DFT (r2SCAN) gives HfRh3 in Pm-3m a formation enthalpy of -0.79 eV per atom.

B3LYP gives Al₈Cu₇NaS₃₂Zn₁₆ in I4̄2m a formation enthalpy of -1.08 eV per atom.

DFT (r2SCAN) predicts that Au₄BaCa₂ in Immm has a formation enthalpy of -0.84 eV per atom.

hybrid DFT (HSE06) gives InLa₇O₄₈Y₂₄ in R3̄ a formation enthalpy of -3.59 eV per atom.

r2SCAN+U predicts that Cu₂₃InLu₂₄O₇₂ in P1̄ has a formation enthalpy of -2.27 eV per atom.

DFT (r2SCAN) gives Al₃N₄Sc in Amm2 a formation enthalpy of -1.57 eV per atom.

r2SCAN+rVV10 gives Cu₃La₃Ni₂ in Cmcm a formation enthalpy of -0.20 eV per atom.

r2SCAN+rVV10 predicts that Mo₄Ta₃W₂ in P3̄m1 has a formation enthalpy of -0.14 eV per atom.

DFT (r2SCAN) predicts that Ru2VSi in Fm-3m has a formation enthalpy of -0.64 eV per atom.

DFT (r2SCAN) gives hexagonal InGaO3 in P63/mmc a formation enthalpy of -1.97 eV per atom.

r2SCAN+rVV10 predicts that Al₅Na₃Sr₄ in P6₃/mmc has a formation enthalpy of -0.13 eV per atom.

r2SCAN+rVV10 predicts that In₂Mg₃S₆ in R3 has a formation enthalpy of -1.21 eV per atom.

r2SCAN+U predicts that Ba₁₆Co₁₅O₄₈Pb in P1̄ has a formation enthalpy of -1.94 eV per atom.

DFT (r2SCAN) gives In5As3S3 in Pmm2 a formation enthalpy of -0.52 eV per atom.

hybrid DFT (HSE06) gives AlLa₃Te₆ in Cmc2₁ a formation enthalpy of -1.53 eV per atom.

DFT (r2SCAN) predicts that Al₃Mn₂ in P4₁32 has a formation enthalpy of -0.20 eV per atom. In the lab, Al3Mn2 (phase not stated) shows a formation enthalpy of -15.3 kcal/mol (298 K).

DFT (r2SCAN) predicts that Th in Fm-3m has a formation enthalpy of 0.00 eV per atom.

DFT (r2SCAN) predicts that Ga₂S₃ in I4₁md (non-spin-polarized) has a formation enthalpy of -0.79 eV per atom. In experiments on Ga2S3 (Cc), the formation enthalpy is -516 kJ/mol (298 K, thermochemical tables).

hybrid DFT (HSE06) gives La3Al5O12 in Ia-3d a formation enthalpy of -3.31 eV per atom.

r2SCAN+rVV10 gives Fe3Al2Si3 in P-1 a formation enthalpy of -0.31 eV per atom.

DFT (r2SCAN) gives N₄Sc₃Ta in R3̄m a formation enthalpy of -1.96 eV per atom.

r2SCAN+rVV10 predicts that CoLaSn₂ in P4/nmm has a formation enthalpy of -0.45 eV per atom.

DFT (r2SCAN) predicts that CdGe₂MgP₄ in I4̄ has a formation enthalpy of -0.29 eV per atom.

DFT (r2SCAN) predicts that InNTiZr in P6₃mc has a formation enthalpy of -1.19 eV per atom.

DFT (r2SCAN) predicts that RbNdO2 in R-3m has a formation enthalpy of -2.79 eV per atom.

hybrid DFT (HSE06) predicts that SrPbGeO4 in P212121 has a formation enthalpy of -2.01 eV per atom.

DFT (r2SCAN) predicts that N₄₈ReW₇Zr₂₄ in Cm has a formation enthalpy of -1.39 eV per atom.

DFT (r2SCAN) predicts that Al₁₈Mn₈Ni₉Ti in C2/m has a formation enthalpy of -0.49 eV per atom.

r2SCAN+rVV10 gives BaNpO₄(OH)·H₂O in P1̄ a formation enthalpy of -2.21 eV per atom.

DFT (r2SCAN) gives Pd₃Pt₄ in P6₃/m a formation enthalpy of 0.03 eV per atom.

r2SCANh gives β-NOTa in P2₁/c a formation enthalpy of -2.20 eV per atom.

DFT (r2SCAN) predicts that CuHfIr in Cmcm has a formation enthalpy of -0.68 eV per atom.